Simulation summary

(001) MnPt3Cu surface (space group Cmcm, #63), 7.7 Å film by DFT (PBEsol) (remark: not the ground state) -> electronic DOS in a window of about ±0.2 eV centered on the Fermi energy 0.839 states/eV per atom, spin polarisation near the Fermi level 22.31 %, maximum site-projected spin moment 3.950 Bohr magnetons
(010) ordered HgSe0.2Te0.8 surface (space group Cm, #8), 9.1 Å film by r2SCAN+SOC (remark: doubtful: it includes the strain energy of another functional's geometry) -> surface energy σ 0.1 J m⁻²
(001) BaTeS3 surface (space group Pnma, #62), 16.5 Å film by DFT (PBEsol) -> theoretical lowest direct bandgap 1.946 eV
PtIn4Ga (space group P4/mmm, #123) by r2SCAN-L -> electronic DOS in a window of about ±0.4 eV centered on the Fermi energy 0.345 states/eV per atom
Te2As2Se, freestanding sheet by DFT (PBEsol) -> electron affinity χ 4.1 eV
Sc5Bi4Se, thin film exposing the (001) face, about 15 Å thick (on the ordered crystal's own axes), with In for the outermost Bi by DFT (r2SCAN) -> electronic DOS in a window of about ±0.2 eV centered on the Fermi energy 0.543 states/eV per atom
In2S3 (space group Cc, #9) by HSE03 -> energy at which optical absorption first reaches 10 per micrometre 3.497 eV, reflectance (589 nm) 18.65 %, refractive index at 589 nm 2.521, optical extinction coefficient at a wavelength of 589 nm 0.000, refractive index at 193 nm 2.357, optical extinction coefficient at a wavelength of 193 nm 1.790; vs observed: In2S3 (γ, P-3m1): refractive index 2.84 (300 K, Sb-doped)
BaSb3 (space group C2/m, #12), Ge substitutional on Sb (Ge_Sb) (3-fold site), 1 in 24 by PET-MAD-S 1.6 (machine-learned potential) -> substitution energy E_sub 0.4 eV
ZrAu2Al (space group P63/mmc, #194) by DFT (PBEsol) -> bulk modulus B0 153 GPa
KTlTe5 (space group Cm), Ba substituting for K, 1 in 4 by DFT-LDA -> theoretical ε(lowest unoccupied) − ε(highest occupied) 0.000 eV
Na2Li2IrO4 (space group C2/m), neutral O vacancy (4-fold site), 27-atom cell by DFT (r2SCAN) -> total spin moment per cell 3 Bohr magnetons, maximum site-projected spin moment 0.584 Bohr magnetons
In2W3O12 (space group Pbcn) by AM05 -> formation energy from the elements -2.0 eV atom⁻¹
Ti3Fe2Ru4Si3 (space group Imm2, #44) by HISS+SOC (remark: doubtful) -> effective mass of electrons 0.43 m₀
(001) CaAuZn2 surface (space group Cmcm, #63), 10.2 Å film by DFT-LDA (remark: doubtful: it includes the strain energy of another functional's geometry) -> surface energy σ 1.2 J m⁻²
Y2CuGa (space group Fm-3m), (110) surface, 4.9 Å film by r2SCAN+SOC -> surface energy σ 1.2 J m⁻²
GeSi2 (space group Pmna, #53), B substitutional on Si (B_Si) (next to 4 Si), 1 in 16 by DFT (r2SCAN) -> substitution energy E_sub 0.8 eV
(001) CuSn2 surface (space group Pnma, #62), 11.7 Å film by r2SCAN+SOC -> work function Φ 4.6 eV
(100) CaMgSb surface (space group I4/mmm, #139), 4.4 Å film by DFT-LDA (remark: doubtful: it includes the strain energy of another functional's geometry) -> surface energy σ 0.9 J m⁻²
Ba2Sr3InGa5 (space group P-6m2), neutral Ga vacancy (4-fold site), 33-atom cell, from the pure elements by hybrid DFT (HSE06) (remark: doubtful: it includes the strain energy of another functional's geometry) -> energy of formation 1.4 eV
(110) MgLa2Al surface (space group P4/mmm, #123), 8.0 Å film by hybrid DFT (HSE06) -> theoretical energy gap 0.0 eV
(100) LaRuGe surface (space group P4/nmm, #129), 17.2 Å film by DFT-LDA -> work function Φ 3.5 eV
In7GaSe6S2 (space group P3m1, #156), neutral S self-interstitial (S_i), 48-atom cell by HSE06+D3(BJ) -> theoretical max. energy gap near EF 1.412 eV, theoretical ε(lowest unoccupied) − ε(highest occupied) 1.412 eV
(100) BaSr2RhO5 surface (space group Immm, #71), 7.6 Å film by DFT (r2SCAN) -> surface energy σ 1.0 J m⁻²
Hf5TaRu6 (space group Immm) by PET-MAD-S 1.6 (machine-learned potential) -> bulk modulus B0 155 GPa
(11-20) Ga4BAs4Sb surface (space group R3m, #160), 7.9 Å film by BEEF-vdW -> VBM depth below vacuum 5.1 eV
Mo3S3Se2Te (space group P3m1, #156), neutral S vacancy (V_S) (site 2 of 3), 36-atom cell by DFT (r2SCAN) (remark: doubtful) -> total spin moment per cell 0.262 Bohr magnetons, maximum site-projected spin moment 0.086 Bohr magnetons
ZnO (space group I4cm), (110) surface, 9.0 Å film by hybrid DFT (HSE06) -> mean NN distance 1.897 Å, slab thickness between the outermost nuclei 7.424 Å, shortest interatomic distance d_min 1.846 Å
LiLa2RuO6 (space group P21/c) by r2SCAN+D3(BJ) (remark: not the ground state) -> maximum site-projected spin moment 1.744 Bohr magnetons; vs observed: ordered moment 2.2 μB (powder, for Ru, neutron diffraction)
Sn3Bi6Sb2As (space group C2/m) by optPBE-vdW -> cell volume per atom 32 Å3/atom
EuAl2Ge2 (space group P-3m1, #164) by DFT (r2SCAN) -> net magnetic moment μ 1.4 Bohr magnetons per atom; vs observed: saturation moment per atom 1.4 μB (trigonal CaAl2Si2-type, single crystal, 2 K, isothermal magnetization)
NbRuCoAl (space group P4mm, #99), neutral Al vacancy (V_Al) (site 2 of 3), 48-atom cell by DFT (r2SCAN) (remark: not the ground state; doubtful) -> total spin moment per cell 14.42 Bohr magnetons
(10-11) Na2ThP2 surface (space group P-3m1, #164), 10.1 Å film by DFT (r2SCAN) -> surface energy σ 0.6 J m⁻²